formula  space group  functional  remark  calculated energy band gap [eV]  experimental value
Cs2TbDyS4  P-3m1  HSE06  4f levels left out  3.06  -
tetragonal PdAgTl2Cl6  I4/m  HSE06  -  0.00  -
modderite (cobalt arsenide)  -  HSE06  -  0.00  band gap = 0 eV (metallic, no gap)
triclinic C16H36I8N4O4Pb3  P-1  HSE06  -  3.85  -
FePt2Cd  P4/mmm  r2SCAN  -  0.00  -
orthorhombic ReYNa2N4  I2_12_12_1  r2SCAN  -  1.90  -
Nb12PdIn3  Pmmm  r2SCAN  -  0.00  -
orthorhombic IrPd2S2  Ibam  r2SCAN  -  0.00  -
TiNb2O7  Cm  HSE06  -  3.52  -
Tl3NiMn2F9  P-3m1  HSE06  -  4.55  -
monoclinic BiNF3  C2/c  HSE06  -  6.57  -
AcCr4Se8  R-3m  r2SCAN+rVV10  -  0.00  -
orthorhombic Pb2O3 (lead sesquioxide)  Pnma  HSE06  -  1.12  -
tetragonal Zn4SrBa5  P4/mmm  r2SCAN  -  0.00  -
C16H12CuN4O4  C2/c  r2SCAN+rVV10  -  1.21  -
Cs3PaCl7  Cm  HSE06  -  3.28  -
tetragonal Cu2HfMg  P4/mmm  r2SCAN  -  0.00  -
Mg2TeO5  C2/c  HSE06  -  4.40  -
orthorhombic PuNpS3  Pnma  HSE06  -  0.11  -
CePu2S3  P-3m1  HSE06  -  0.00  -
SrTiVO5  C2/c  HSE06  -  1.74  -
orthorhombic In2MgSc  Cmcm  r2SCAN  -  0.00  -
tetragonal SnGa2Sb  I-42d  HSE06  -  0.00  -
monoclinic SnAl2OBr6  P2_1/c  r2SCAN+rVV10  -  3.93  -